- NiSbO2 (C2221), +2% uniaxial strain along [100]: DFT-r2SCAN net magnetic moment μ 0.26 μ_B/atom
- La2GdAl3Te6 (P1): DFT-r2SCAN net magnetic moment μ 0.58 μ_B/atom
- SrCoF6 (R-3m): mBEEF net magnetic moment μ 0.62 μ_B/atom
- ordered VS₁.₅Te₀.₅ (#156): DFT-HSE06 net magnetic moment μ 0.42 μ_B/atom
- anti-ThCr2Si2-type Er₂BiO₂: TM net magnetic moment μ 1.15 μ_B/atom
- Fe6IrRh2Au3 (C2/m): MS-B86bl net magnetic moment μ 1.77 μ_B/atom
- Zr2VC2N (I4/mmm): DFT-r2SCAN net magnetic moment μ 0.23 μ_B/atom
- TiHf2V (F-43m): AM05 net magnetic moment μ 0.30 μ_B/atom
- TaMnTe4 (P2/m): rVV10 net magnetic moment μ 0.57 μ_B/atom
- CsRhF₆ (#148): GAM net magnetic moment μ 0.25 μ_B/atom
- Ag3Co (I4/mmm): DFT-PBEsol (remark: not the ground state) net magnetic moment μ 0.41 μ_B/atom
- Ni₂AuZn (#12): vdW-DF-cx net magnetic moment μ 0.00 μ_B/atom
- MnRuNiAl (#216): DFT (LDA) net magnetic moment μ 0.94 μ_B/atom
- Cu₂FeCl₄ (#121): r2SCAN+rVV10 net magnetic moment μ 0.00 μ_B/atom
- FeCo2Ga (Fm-3m), +2.4% biaxial strain in the (001) plane, other dimensions held: DFT-PBEsol net magnetic moment μ 1.26 μ_B/atom; vs experiment: unstrained FeCo2Ga (Fm-3m): saturation moment per atom 1.292 μB
- YCo₂Ag (#123), lattice fixed to that of ScCo₂Ag: r2SCAN+SOC net magnetic moment μ 0.41 μ_B/atom
- TiFeB₂ (#38): DFT-r2SCAN net magnetic moment μ 0.50 μ_B/atom
- NbRuFe₄ (#216): TM net magnetic moment μ 1.18 μ_B/atom
- NiF₃ (#221), lattice fixed to that of TiF₃: r2SCAN+rVV10 (remark: doubtful) net magnetic moment μ 0.35 μ_B/atom
- K₂VI₃F (#71): DFT (LDA) net magnetic moment μ 0.43 μ_B/atom
- Mn₃Ir (#221): LAK net magnetic moment μ 3.24 μ_B/atom
- NiCu₃ (#221), lattice fixed to that of NiPt₃: HSE12s net magnetic moment μ 0.36 μ_B/atom
- RbCeS₂ (#166), uniaxial strain ε = -1.2% along [11̄00]: DFT-r2SCAN net magnetic moment μ 0.25 μ_B/atom
- L12 CrPt3 (Pm-3m), +0.75% biaxial strain in the (001) plane: DFT-HSE06 net magnetic moment μ 0.74 μ_B/atom; vs experiment: unstrained CrPt3 (Cu3Au type, Pm-3m): saturation moment per atom 0.545 μB (0 K, ordered state)